Calculated properties

| compound | symmetry | functional | magnetic moment [μB/atom] | experiment |
|---|---|---|---|---|
| tetragonal copper mercury chloride (Cu2HgCl4) | I-42m | r2SCAN+rVV10 | 0.0 | - |
| hexagonal vanadium chromium carbide (VCrC2) | P63/mmc | r2SCAN | 0.0 | - |
| CuFe(BO3)2 | R-3 | r2SCAN+U | 0.3 | - |
| cubic perovskite BaRuO3 | Pm-3m | r2SCAN | 0.4 | saturation moment per atom = 0.16 μB (3C cubic perovskite) |
| tetragonal Na14Bi5 intermetallic | I4/m | r2SCAN | 0.0 | - |
| orthorhombic potassium iron oxide (KFe3O6) | Cmcm | r2SCAN+U | 0.0 | - |
| tetragonal palladium selenide (Pd6Se) | P4/mmm | PBE | 0.0 | - |
| orthorhombic yttrium beryllium fluoride (YBe2F7) | Imma | PBE | 0.0 | - |
| monoclinic K2Se3Si | C2/m | r2SCAN | 0.0 | - |
| orthorhombic titanium molybdenum boride (Ti3MoB6) | Amm2 | r2SCAN | 0.0 | - |
| orthorhombic calcium cobalt gallium phosphide (Ca2Co4GaP3) | Amm2 | r2SCAN | 0.0 | - |
| cubic calcium manganese oxide (CaMn7O12) | Im-3 | r2SCAN | 1.4 | - |
| BPO4 | C2221 | PBE | 0.0 | - |
| cubic NaPtBi intermetallic | P213 | r2SCAN | 0.0 | - |
| trigonal Cs2PbSnBi2 intermetallic | P3m1 | HSE06 | 0.0 | - |
| tetragonal TiNi8 intermetallic | I4/mmm | r2SCAN | 0.4 | - |
| tetragonal V7Ru intermetallic | P4/mmm | PBEsol | 0.0 | - |
| triclinic lithium manganese oxide (Li5Mn4O10) | P1 | r2SCAN | 0.0 | - |
| tetragonal nickel palladium hydride (Ni3Pd4H2) | I-4m2 | r2SCAN | 0.1 | - |
| tetragonal lithium manganese telluride (LiMnTe2) | I41/amd | r2SCAN | 1.0 | - |
| Zn2Fe9GaO16 | Pm | r2SCAN+U | 1.2 | - |
| tetragonal thallium copper zirconium sulfide (Tl2Cu2ZrS4) | P42/mcm | r2SCAN+rVV10 | 0.0 | - |
| Tl3Al2F9·2H2O | C2 | r2SCAN | 0.0 | - |
| tetragonal Ge4La2PdPtSi2 | P4mm | PBEsol | 0.0 | - |